DFT results

Calculations on PrIr2B2 (Fddd) with PBEsol, quasi-harmonic to first order yield an average linear thermal expansion coefficient at 300 K (PBEsol) of 5.7 ppm/K, a PBEsol mean coefficient of linear thermal expansion (CLTE) between 300 and 1000 K of 6.6 ppm/K and a mode-averaged Grüneisen parameter at 300 K calculated with the PBEsol functional of 1.48.
With r2SCAN, we obtain for tetragonal ZnMnBa2Sb2F2 (P-4m2) a formation energy from the elements of -2.1 eV atom⁻¹.
With G0W0@r2SCAN (with r2SCAN's spin-orbit coupling added), we obtain for cubic TlSbO3 (Fd-3m) a minimum vertical band gap from one-shot GW with spin-orbit coupling of 1.92 eV and a theoretical E_g,dir − E_g (G0W0+SOC) of 0.65 eV.
Calculations on orthorhombic NbKN2 (Pna2_1) with HSE06 yield a theoretical minimum direct energy gap of 3.04 eV, a density ρ of 3.59 g/cm3 and an energy relative to the most stable decomposition products of -183 meV per atom.
Calculations on tetragonal Cu2SO4 (P-42_1c) with HSE06 yield a theoretical band gap of 3.3 eV.
With r2SCAN+rVV10, we obtain for tetragonal AgGeBSe4 (I-4) a formation energy from the elements of -0.2 eV atom⁻¹.
With HSE06, we obtain for orthorhombic MoMgO4 (Cmcm) a theoretical minimum direct energy gap of 5.48 eV. In experiments on MoMgO4 (C2/m), the optical gap is 4.97 eV (the energy at which the edge's Urbach tails converge, from 100 to 500 K, by optical absorption, on a single crystal).
Calculations on monoclinic Ba3Tl2I8 (C2) with r2SCAN yield an atomic volume of 45 Å³ per atom.
With r2SCAN, we obtain for tetragonal Zr3Te (I-4) a charge-current spin polarization P_j (majority spin positive) of 0.0 %, a min. plasma freq. over all directions of 1.20 eV, a plasma frequency maximized over polarization directions of 1.44 eV, a product of bulk resistivity and electron mean free path of 44.4 10⁻¹⁶ Ω m², a best-axis ρλ product of 40.8 10⁻¹⁶ Ω m² and a ρ_0λ along the worst transport axis of 53.8 10⁻¹⁶ Ω m².
With G0W0 with spin-orbit coupling, we obtain for orthorhombic CaHSeI (Pmn2_1) a theoretical band gap of 5.8 eV.
Calculations on cubic CuLiAs (F-43m) with anisotropic Eliashberg theory in PBEsol yield a superconducting critical temperature T_c (anisotropic Migdal–Eliashberg) of 0.3 K.
With r2SCAN+U, we obtain for cubic CoCs3F6 (Fm-3m) a maximum atomic magnetic moment μ_max of 3.16 μB, a saturation magnetisation μ_0M_s of 0.00 T and a min(E_non-FM) − E_FM of -1 meV per magnetic atom.
Calculations on orthorhombic BeP2O6 (C222_1) with a learned potential, on a structure that the potential relaxed and DFT didn't yield a volume of the MLFF-optimized structure without DFT optimization of 13.56 Å³ per atom, a MLIP formation energy (MLIP-relaxed structure, no DFT relaxation) of -2.628 eV atom⁻¹ and a MLP-predicted formation energy with respect to competing phases for a structure relaxed by the MLP only, without DFT of 19 meV per atom. In the lab, BeP2O6 (P21/c) shows a volume of 11.51 Å³/atom (diffraction).
Calculations on tetragonal SnSrF4 (P4/nmm) with r2SCAN+rVV10 yield a magnetic moment per atom of 0.0 μ_B/atom.
Calculations on La2IrIn8 (P4/mmm) with PBEsol yield a twice the first moment of the Eliashberg function α²F(ω) of 48 meV² and an Allen–Dynes logarithmic average frequency of 10.3 meV.
With r2SCAN, we obtain for orthorhombic AgTlTe (Pnma) an atomic volume of 28 Å³ per atom. Experimentally, it has a volume of 27.44 Å³/atom (diffraction).
With r2SCAN, we obtain for monoclinic GeOsS (P2_1/c) a theoretical minimum direct energy gap of 0.83 eV.
Calculations on hexagonal SnNaP (P6_3mc) with HSE06 yield a theoretical minimum direct energy gap of 1.74 eV.
Calculations on tetragonal Ga2Mg4CsGe2 (P4/mmm) with r2SCAN yield an atomic volume of 23 Å³ per atom.
Calculations on Rb10CdBr12F48 (P422) with r2SCAN+rVV10 yield a magnetic moment per atom of 0.0 μ_B/atom.
Calculations on URuGe (Pnma) with r2SCAN yield an atomic volume of 19 Å³ per atom.
Calculations on monoclinic K2BeC2O6 (C2) with r2SCAN yield a formation energy from the elements of -2.0 eV atom⁻¹.
With r2SCAN, we obtain for Lu2BiThO4 (P4/mmm) a magnetic moment per atom of 0.0 μ_B/atom.
Calculations on pyrite-type MgF2 with r2SCAN yield a rigidity modulus of 63 GPa and a Young modulus of 160 GPa. When MgF2 (P42/mnm) is measured, the shear modulus is 53.9 GPa. When MgF2 (tetragonal, P42/mnm) is measured, the Young's modulus is 117 GPa (ceramic).
With rev-vdW-DF2, we obtain for tetragonal AcSbTe (I4/mmm) a formation energy from the elements of -1.3 eV atom⁻¹.
With r2SCAN, from the optical spectrum, we obtain for orthorhombic GaPtSc (Pnma) a plasma frequency of the Drude term of 4.69 eV.
With HSE06 with spin-orbit coupling, we obtain for tetragonal CuThSbO (P4/nmm) an E_inv (HSE06, negative for inverted bands) of -0.31 eV and a HSE06 topologically non-trivial gap of 0.00 eV.
Calculations on ZrSnSe3 (P21/m) with rev-vdW-DF2 yield an atomic volume of 27 Å³ per atom.
Calculations on tetragonal Sr2K2Sb4I3 (I4/mmm) with optB86b-vdW yield a magnetic moment per atom of 0.0 μ_B/atom.
Calculations on NaSbSe2 (Fdd2) with the Wannier-Mott model (on r2SCAN's masses and permittivity) yield a Wannier-Mott exciton radius of 28.4 Å and an E_b (Wannier-Mott) of 0.026 eV.
With r2SCAN, we obtain for rhombohedral In2CuS3Cl (R-3m) a density ρ of 4.64 g/cm3, an energy relative to the most stable decomposition products of 15 meV per atom and a cohesion energy of 3.49 eV atom⁻¹.
Calculations on magnesite (MgCO3) (R-3c) with r2SCAN yield a formation energy from the elements of -2.2 eV atom⁻¹. As measured, MgCO3 (R-3c) has a formation enthalpy of -1112.9 kJ/mol (298 K).